Computed values

* KHClI (Pm), at 8 GPa: PBEsol+D3(BJ) calculated band gap 3.0 eV
* Sc2Ti4C3 (C2/m), on the lattice of Zr4Sc2C3: HSE06 calculated band gap 0.0 eV
* ε-InSe: LDA calculated band gap 0.2 eV [measured: band gap 1.31 eV (4 K, near-band-edge photoluminescence peak)]
* Ca2NiRh (Immm): PBEsol+DMFT calculated band gap 0.0 eV
* Ga3Al3TeSe2S3 (P31m), -2% biaxial strain in the (0001) plane: DSH+SOC calculated band gap 2.1 eV
* Sc4AlIn3O12 (P-1): HSE06 calculated band gap 5.0 eV
* Ba3CaBiTe2Br (Immm): evGW0@PBEsol calculated band gap 1.4 eV
* chalcopyrite CuGaTe2, +3% uniaxial strain along [110], other dimensions held: HSE06 calculated band gap 1.2 eV [measured: unstrained CuGaTe2 (I-42d): band gap 1.2 eV]